First-principles data

formula & symmetry & system & experimental value & functional & remark & result \\
\hline
geikielite (TiMgO$_{3}$) & R$\bar{3}$ & [1$\bar{1}$00] axis strained uniaxially by -1.2% & - & DFT-r2SCAN & - & mean transverse strain 0.352 % \\
AlIn$_{4}$P$_{4}$Sb & Imm2 & - & - & r2SCAN+rVV10 & - & mean electron effective mass 0.09 electron masses \\
Pb$_{2}$GeSi$_{2}$ & R$\bar{3}$m & - & - & DFT-r2SCAN & - & formation energy 0.3 eV per atom \\
Pb$_{3}$Ge$_{3}$S$_{2}$Se$_{2}$Te$_{2}$ & Cm & - & - & SG4 & - & formation energy -0.3 eV per atom \\
Ba2CaF6 & Immm & - & - & WC & - & volume 17 Å³ per atom \\
Cd$_{2}$HgSe$_{3}$ & Cc & - & - & BEEF-vdW & - & formation energy -0.4 eV per atom \\
KLi4NBr2 & R-3m & - & - & MACE-MPA-0 (machine-learned potential) & - & formation energy -1.0 eV per atom \\
RuAsO$_{4}$ & I4$_{1}$md & - & - & DFT-PBEsol & - & elastic constant C33 493.3 GPa; elastic constant C44 117.5 GPa; Poisson's ratio (Hill average) 0.279; longitudinal speed of sound in a polycrystal 7.290 km/s; transverse speed of sound in a polycrystal 4.036 km/s; elastic Debye temperature 617.7 K \\
Ca$_{4}$GeSe$_{5}$ & I4 & - & - & DFT-HSE06 & - & calculated smallest direct gap 2.961 eV \\
LuO$_{3}$ & Cmcm & (001)-plane biaxial strain: +2% & - & DFT-r2SCAN & - & volume 12 Å³ per atom \\
TiHfSe$_{4}$ & P2/m & (100)-plane biaxial strain: +1% & - & rVV10 & without LO-TO splitting & highest zone-center phonon frequency 246 cm⁻¹ \\
ZrSiO$_{4}$ & P6$_{3}$mc & - & ZrSiO4 (I41/amd): volume = 10.90 Å³/atom (diffraction) & GAM & - & volume 23 Å³ per atom \\
AuI & P$\bar{3}$m1 & - & AuI (P42/ncm): volume = 32.48 Å³/atom (diffraction) & rVV10 & - & volume 31 Å³ per atom \\
Zn$_{5}$S$_{2}$SeTe$_{2}$ & R3m & - & - & DFT-r2SCAN & - & lowest optical phonon at the zone centre (negative if imaginary) 34.87 cm⁻¹; mean lattice thermal conductivity at 300 K 7.879 W/(m K); lattice thermal conductivity across the c axis at 300 K 9.061 W/(m K); mean lattice thermal conductivity at 300 K with a single isotope of each element 8.143 W/(m K) \\
PdLa$_{2}$Mg$_{2}$ & I4/mmm & (001)-plane biaxial strain: -1.5% & - & PET-MAD-S 1.6 (machine-learned potential) & - & lowest optical phonon at the zone centre (negative if imaginary) 39.24 cm⁻¹ \\
MoNbSi & Fmmm & - & - & DFT-r2SCAN & - & volume 15 Å³ per atom \\
Mg$_{4}$CdSSe$_{4}$ & I$\bar{4}$m2 & - & - & GW (G0W0@HSE06) & - & calculated band gap 3.8 eV \\
AlB2-type VB$_{2}$ & - & - & - & PBEsol+DMFT & - & largest lasting moment of a d shell in the paramagnet 0.128 μB; largest instantaneous moment of a d shell 1.762 μB; mass enhancement of the quasiparticles 1.184 \\
Ni$_{2}$LaBaAs$_{2}$ & P$\bar{3}$m1 & - & - & HISS & - & volume 22 Å³ per atom \\
GaKO$_{2}$ & P6$_{3}$/mmc & - & - & r2SCAN+D3(BJ)-ATM & - & calculated smallest direct gap 4.252 eV \\
TlAuBa$_{2}$O$_{4}$ & P4/mmm & - & - & DFT-r2SCAN & - & reflectance at 589 nm 16.37 %; refractive index at 589 nm 2.356; extinction coefficient at 589 nm 0.072; refractive index at 193 nm 1.752; extinction coefficient at 193 nm 0.964 \\
SnThK$_{2}$S$_{4}$ & P2/m & - & - & HLE17 & - & calculated band gap 1.7 eV \\
Al$_{3}$Ga$_{2}$PdMg$_{3}$ & P$\bar{6}$2m & - & - & DFT-r2SCAN & - & density of states within about 0.2 eV of the Fermi level 0.338 states/eV per atom \\
L1₂-ordered AgPt$_{3}$ & - & [001] axis strained uniaxially by +0.8% & unstrained AgPt3 (Pm-3m): volume = 14.83 Å³/atom (diffraction) & DFT-PBEsol & - & volume 15 Å³ per atom \\
WFeCoSi & F-43m & - & - & DFT-PBEsol & - & net magnetic moment 0.6 μB per atom \\
Sc2FeRu & P4/mmm & - & - & DFT (LDA) & - & density of states within about 0.4 eV of the Fermi level 1.191 states/eV per atom; spin polarisation near the Fermi level -40.71 %; largest spin moment on one atom 0.874 μB \\
orthorhombic Ti$_2$WMoS$_2$Se$_6$ & Pmm2 & -1% isotropic strain within the (010) plane & - & rVV10 & - & volume 21 Å³ per atom \\
Zn$_{2}$Hg$_{2}$Se$_{3}$Te & Cm & constrained to the Cd$_{2}$Zn$_{2}$Se$_{3}$Te lattice & - & HSEsol & - & calculated band gap 0.7 eV \\
GdSiO & C2/m & +2% uniaxial strain along [11-20], other dimensions held & - & DFT-HSE06 & - & largest spin moment on one atom 6.938 μB; energy relative to the unstrained cell 4.497 meV/atom; uniaxial stress, positive in tension 3.981 GPa \\
AlYGe & P$\bar{6}$2m & - & - & DFT-HSE06 & - & calculated band gap 0.0 eV \\
Bi$_{2}$FeBa$_{3}$O$_{9}$ & P$\bar{3}$m1 & at p = 1.5 GPa & - & DFT-PBEsol & - & net magnetic moment 0.2 μB per atom \\
BiNa$_{2}$Rb & Fm$\bar{3}$m & - & - & DFT-r2SCAN & - & calculated band gap 0.5 eV \\